DFT results

Formula, Symmetry, System, Method, Remark, Result, measured
cubic SnCu₂Ag, Fm3̄m, "biaxially strained by +4.5% in the (111) plane, cell otherwise fixed", DFT-PBE, -, "density of states within about 0.2 eV of the Fermi level 0.251 states/eV per atom; mean Fermi velocity 10.45 10⁵ m/s; energy relative to the unstrained cell 38.24 meV/atom; mean in-plane stress, positive in tension 7.499 GPa", -
columbite-type SnO₂, -, "(010) biaxial strain, ε = -1%", PET-MAD-S 1.6 (machine-learned potential), -, volume 11.7 Å³ per atom, unstrained SnO2 (P42/mnm): volume 11.91 Å³/atom (diffraction)
rhombohedral ZnHgSeTe, R3m, "biaxially strained by -3% in the (101̄0) plane, cell otherwise fixed", SevenNet-l3i5 (machine-learned potential), -, "energy relative to the unstrained cell 16.66 meV/atom; mean in-plane stress, positive in tension -3.138 GPa", -
Al3PAs2, P3m1, on the lattice of Ga3PAs2, DFT-PBEsol, -, elastic Debye temperature 419.5 K, -
Pb4Sn2Ta2O13, Imm2, -, DFT-PBE, -, calculated smallest direct gap 1.875 eV, -
KMgVF6, Imma, -, PBE+U, -, net moment 0.22 μB per atom, -
CuPt-ordered InGaSb2, R3m, -, PET-MAD-S 1.6 (machine-learned potential), without LO-TO splitting, top optical phonon 204 cm⁻¹, -
monoclinic Cu₄AgAs₃S₄, Pm, -, PET-OMAD-S (machine-learned potential), without LO-TO splitting, top optical phonon 363 cm⁻¹, -
trigonal AlCrTiC, P3̄m1, -, DFT-PBE, -, lattice constant a 2.963 Å; lattice constant c 13.12 Å; density 4.624 g/cm³; mean distance to the nearest neighbour 2.193 Å; shortest distance from Cr to its first shell of neighbours 1.991 Å; longest distance from Cr to its first shell of neighbours 1.991 Å, -
calcite-type FeCO₃, -, -, SevenNet-l3i5 (machine-learned potential), not the ground state, volume 10.2 Å³ per atom, volume 9.76 Å³/atom (diffraction)
c-BN, -, pressurized to 4.5 GPa, optB88-vdW, -, volume 6.0 Å³ per atom, BN (F-43m) at ambient pressure: volume 5.91 Å³/atom (diffraction)
Tb2Gd2Ni3, P-3, -, PBE+U, -, lattice constant a 11.57 Å; lattice constant c 3.992 Å, -
orthorhombic NiPtFeMn, Pmmm, -, SevenNet-l3i5 (machine-learned potential), -, shear modulus (Hill average) 55.11 GPa; Young's modulus (Hill average) 148.0 GPa; Poisson's ratio (Hill average) 0.343; longitudinal speed of sound in a polycrystal 4.390 km/s; transverse speed of sound in a polycrystal 2.149 km/s; elastic Debye temperature 308.1 K, -
Ag5FeSi2O8, C2, -, PBE+U, -, lattice constant a 7.674 Å; lattice constant b 8.436 Å; lattice constant c 7.072 Å; β of the conventional cell 92.80 °, -
Co3NiCu3Zn, P-6m2, at 8 GPa, DFT-PBEsol, -, volume 10.7 Å³ per atom, -
orthorhombic Li₂K₄AsP, Amm2, "(001) biaxial strain, ε = +3%", DFT-PBE, -, "mean in-plane stress, positive in tension 0.863 GPa", -
orthorhombic VTiSi₄, Amm2, "biaxially strained by +2.4% in the (010) plane, cell otherwise fixed", DFT-r2SCAN, -, density of states within about 0.2 eV of the Fermi level 0.452 states/eV per atom, -
TlI-type AgCl, -, -, DFT-PBEsol, doubtful: it relaxed to a cell whose proportions differ from the given one's by over 8%, calculated band gap 0.60 eV, AgCl (Fm-3m): band gap 3.0 eV
cubic CdCr₄Sb₃O₁₂, Im3̄, -, DFT-r2SCAN, -, net moment 0.55 μB per atom, -
hexagonal InPd₂, P6₃/mmc, -, PET-MAD-S 1.6 (machine-learned potential), without LO-TO splitting, top optical phonon 201 cm⁻¹, -
tetragonal CoSnPF, P4/mmm, -, DFT-PBE, -, calculated band gap 0.00 eV, -
2H-SnS₂, -, -, PET-MAD-S 1.6+D3(BJ) (machine-learned potential), -, volume 22.9 Å³ per atom, -
Cd3F2Br4, I4/mmm, at 1.5 GPa, HSE06@PBE, -, calculated band gap 2.97 eV, -
Ga2Al2P3As, Amm2, +2.4% uniaxial strain along [010], DFT-PBE, -, static permittivity 12.4, -
PtSnS₄, -, 2D sheet, SCAN, -, calculated band gap 1.58 eV, -
monoclinic BaSrRb₂Br₆, P2₁/c, -, DFT-PBE, -, hole mass (harmonic mean over directions) 1.591 m_e, -
L12 Pd₃Y, Pm3̄m, -, DFT-PBEsol, -, volume 16.7 Å³ per atom, volume 16.89 Å³/atom (diffraction)
orthorhombic VZrHf₂, Imm2, "(001) biaxial strain, ε = -1%", DFT-PBEsol, -, density of states within about 0.2 eV of the Fermi level 1.331 states/eV per atom; mean Fermi velocity 2.297 10⁵ m/s; spin polarisation near the Fermi level -30.84 %; largest spin moment on one atom 1.646 μB, -
monoclinic SiO₂, C2/c, -, MACE-MPA-0 (machine-learned potential), -, energy of formation -2.98 eV per atom, SiO2 (α-tridymite): formation enthalpy -909.06 kJ/mol (298 K)
cubic Mg₂Si, -, -, SevenNet-0+D3(BJ) (machine-learned potential), -, volume 20.6 Å³ per atom, volume 21.22 Å³/atom (diffraction)
Ge5STe4, Cm, "+2.4% biaxial strain in the (001) plane, other dimensions held", GW (G0W0 from PBE), -, calculated band gap 0.61 eV, -
cubic CsPbBr3, Pm-3m, -1.6% uniaxial strain along [111], PW91, -, "hole mass (harmonic mean over directions) 0.170 m_e; energy relative to the unstrained cell 0.421 meV/atom; uniaxial stress, positive in tension -0.191 GPa", "unstrained CsPbBr3 (Pnma): hole mass 0.24 m_e (single crystal, angle-resolved photoelectron spectroscopy)"